| crystal | space group | case | observed | theory | remark | result |
|---|---|---|---|---|---|---|
| Pb3HgSe4 | R-3m | - | - | PBEsol | doubtful: the gap is so narrow that the bands may be inverted | hole eff. mass (directional harmonic avg.) 0.374 m₀ |
| AlB2N3 | Cmc2_1 | 4 GPa | - | optB88-vdW | doubtful | hole eff. mass (directional harmonic avg.) 1.114 m₀ |
| hexagonal caesium magnesium chloride | P6_3/mmc | +0.5% (0001) biaxial strain | - | r2SCAN | - | hole eff. mass (directional harmonic avg.) 2.388 m₀ |
| In6P5As | C222 | -2.4% (001) biaxial strain | - | r2SCAN+D3(BJ) | - | hole eff. mass (directional harmonic avg.) 0.151 m₀ |
| B2PN | - | isolated sheet, +1.6% uniaxial strain along the shortest lattice vector, other dimensions fixed | - | PBEsol | - | hole eff. mass (directional harmonic avg.) 0.312 m₀; strain energy Es 4.931 meV per atom; in-plane uniaxial stress (+ tensile, − compressive) 2.763 N/m |
| Cd2TiSiO6 | P4/mmm | - | - | PBE | doubtful: the gap is so narrow that the bands may be inverted | hole eff. mass (directional harmonic avg.) 1.444 m₀ |
| Na2H2OSe | Pm | 4 GPa | - | LDA | doubtful | hole eff. mass (directional harmonic avg.) 0.763 m₀ |
| BaSrZrTiO6 | I-4 | - | - | PBE | doubtful | hole eff. mass (directional harmonic avg.) 1.399 m₀ |
| GeZrO4 | P2_1/m | uniaxial strain ∥ [010]: +2% | - | PBE | doubtful | hole eff. mass (directional harmonic avg.) 2.933 m₀ |
| disodium disilicate | Ccc2 | +1% (001) biaxial strain | - | r2SCAN | doubtful | hole eff. mass (directional harmonic avg.) 3.853 m₀ |
| wurtzite zinc monosulfide | P6_3mc | uniaxial strain ∥ [11-20]: -2.4% | unstrained ZnS (P63mc): hole mass 1.4 m_e (along c, top) | PBEsol | - | hole eff. mass (directional harmonic avg.) 0.430 m₀; strain energy Es 3.487 meV per atom; stress along the uniaxial loading direction (positive for tension) -2.325 GPa |
| ScAlGa2N4 | Pm | applied [001]–[100] shear of +1.8% | - | PBEsol | doubtful | hole eff. mass (directional harmonic avg.) 1.380 m₀ |
| cubic CsPbBr3 | Pm-3m | - | CsPbBr3 (Pnma): hole mass 0.26 m_e (angle-resolved photoelectron spectroscopy) | LAK | - | hole eff. mass (directional harmonic avg.) 0.216 m₀ |
| NaI | Fm-3m | -4.5% uniaxial strain along [111], other dimensions held | - | r2SCAN | - | hole eff. mass (directional harmonic avg.) 0.771 m₀; strain energy Es 6.526 meV per atom; stress along the uniaxial loading direction (positive for tension) -1.363 GPa |
| YScIn2N4 | R-3m | - | - | r2SCAN | - | hole eff. mass (directional harmonic avg.) 0.626 m₀ |
| thallium metaniobate | Pbcm | - | - | PBEsol+U | doubtful | hole eff. mass (directional harmonic avg.) 1.457 m₀ |
| RbLaS2 | R-3m | uniaxial strain ∥ [0001]: -1.6% | - | PBEsol | doubtful | hole eff. mass (directional harmonic avg.) 0.737 m₀ |
| HfZrSi2O8 | P2/m | on the lattice of HfZrTi2O8 | - | PBE | doubtful | hole eff. mass (directional harmonic avg.) 1.052 m₀ |
| ZrGeSi2O8 | P3 | - | - | PBE | doubtful | hole eff. mass (directional harmonic avg.) 2.563 m₀ |
| silver sesquioxide | Fdd2 | - | - | PBE | - | hole eff. mass (directional harmonic avg.) 3.129 m₀ |
| TiZrO4 | Pmmn | - | - | LDA | doubtful | hole eff. mass (directional harmonic avg.) 1.558 m₀ |
| ordered Si0.5Ge2.5N4 | Pm | applied [010]–[001] shear of +2.25% | - | PBEsol | doubtful | hole eff. mass (directional harmonic avg.) 5.998 m₀ |
| beta-silver orthovanadate | - | - | - | PBE | - | hole eff. mass (directional harmonic avg.) 1.500 m₀ |
| GaAl4P4As | R3m | 8 GPa | - | LDA | - | hole eff. mass (directional harmonic avg.) 0.332 m₀ |